Simulation summary

r²SCAN predicts that InLi [Pm3̄m] (cell parameters taken from LiAg) has a density of states within about 0.2 eV of the Fermi level of 0.217 states/eV per atom, a mean Fermi velocity of 13.79 10⁵ m/s, a Drude plasma energy (mean over directions) of 8.482 eV and a resistivity times mean free path, ρλ (mean over directions) of 9.861 10⁻¹⁶ Ω m².
PBE gives vanadium monoselenide (VSe) [P6₃/mmc] (remark: not the ground state) a density of states within about 0.2 eV of the Fermi level of 0.745 states/eV per atom, a mean Fermi velocity of 2.693 10⁵ m/s, a spin polarisation near the Fermi level of 51.22 % and a largest spin moment on one atom of 2.013 μB.
PBE+SOC gives NbMo2 [I4/mmm] a density of states within about 0.2 eV of the Fermi level of 0.498 states/eV per atom and a mean Fermi velocity of 7.485 10⁵ m/s.
PBE gives silver subfluoride (Ag₂F) [P3̄m1] (uniaxial [11̄00] strain of -1%) a density of states within about 0.2 eV of the Fermi level of 0.119 states/eV per atom.
PBEsol gives CsCl-type ruthenium monosilicide (remark: doubtful) a density of states within about 0.2 eV of the Fermi level of 0.113 states/eV per atom.
PBE predicts that fcc Ca [Fm-3m] has a density of states within about 0.2 eV of the Fermi level of 1.260 states/eV per atom, a mean Fermi velocity of 3.688 10⁵ m/s, a Drude plasma energy (mean over directions) of 4.240 eV and a resistivity times mean free path, ρλ (mean over directions) of 12.10 10⁻¹⁶ Ω m².
LDA (VWN) gives β1-Cu3Al [Fm-3m] (+1.6% biaxial strain in the (001) plane) a density of states within about 0.2 eV of the Fermi level of 0.263 states/eV per atom and a mean Fermi velocity of 11.91 10⁵ m/s.
r²SCAN predicts that titanium (Ti) [P6/mmm] has a density of states within about 0.2 eV of the Fermi level of 0.808 states/eV per atom, a mean Fermi velocity of 2.160 10⁵ m/s, a Drude plasma energy (mean over directions) of 2.730 eV, a Drude plasma energy (in the basal plane) of 2.695 eV, a Drude plasma energy (along c) of 2.798 eV and a resistivity times mean free path, ρλ (mean over directions) of 19.51 10⁻¹⁶ Ω m². In the lab, Ti (P63/mmc) shows a plasma energy of 2.52 eV (Drude fit by eye to infrared optical constants).
r²SCAN gives Cu₂La [P6/mmm] (uniaxial [0001] strain of +0.8%) a density of states within about 0.2 eV of the Fermi level of 0.585 states/eV per atom, a mean Fermi velocity of 5.683 10⁵ m/s, a Drude plasma energy (mean over directions) of 5.227 eV, a Drude plasma energy (in the basal plane) of 5.609 eV, a Drude plasma energy (along c) of 4.362 eV and a resistivity times mean free path, ρλ (mean over directions) of 11.42 10⁻¹⁶ Ω m².
PBE predicts that NWZr [P3m1] has a density of states within about 0.2 eV of the Fermi level of 0.336 states/eV per atom, a mean Fermi velocity of 6.033 10⁵ m/s, a Drude plasma energy (mean over directions) of 4.906 eV, a Drude plasma energy (in the basal plane) of 4.714 eV, a Drude plasma energy (along c) of 5.270 eV and a resistivity times mean free path, ρλ (mean over directions) of 13.40 10⁻¹⁶ Ω m².
r²SCAN predicts that RhRu [R3̄m] has a density of states within about 0.2 eV of the Fermi level of 0.978 states/eV per atom, a mean Fermi velocity of 6.369 10⁵ m/s, a Drude plasma energy (mean over directions) of 9.473 eV, a Drude plasma energy (in the basal plane) of 9.758 eV, a Drude plasma energy (along c) of 8.876 eV and a resistivity times mean free path, ρλ (mean over directions) of 4.084 10⁻¹⁶ Ω m².
PBE gives Hf2CuAl [Fm-3m] (remark: doubtful) a density of states within about 0.2 eV of the Fermi level of 0.390 states/eV per atom.
r²SCAN gives rock-salt zirconium nitride [Fm3̄m] (under 7.5 GPa pressure) a density of states within about 0.2 eV of the Fermi level of 0.314 states/eV per atom, a mean Fermi velocity of 10.72 10⁵ m/s, a Drude plasma energy (mean over directions) of 9.099 eV and a resistivity times mean free path, ρλ (mean over directions) of 6.551 10⁻¹⁶ Ω m². In the lab, ZrN (Fm-3m) shows a plasma energy of 8.08 eV (film, Drude-Lorentz fit to a published dielectric function).
LDA predicts that C₂Hf₂NNb [P3m1] (cell parameters taken from Hf₂ZrC₂N) has a density of states within about 0.2 eV of the Fermi level of 0.279 states/eV per atom.
WC predicts that Al₃Cu [Cmmm] has a density of states within about 0.2 eV of the Fermi level of 0.346 states/eV per atom and a mean Fermi velocity of 10.41 10⁵ m/s.
PBEsol gives TiNi2Sn [Fm-3m] (on the lattice of ScNi2Sn) a density of states within about 0.2 eV of the Fermi level of 0.703 states/eV per atom, a mean Fermi velocity of 3.010 10⁵ m/s and a largest spin moment on one atom of 0.000 μB.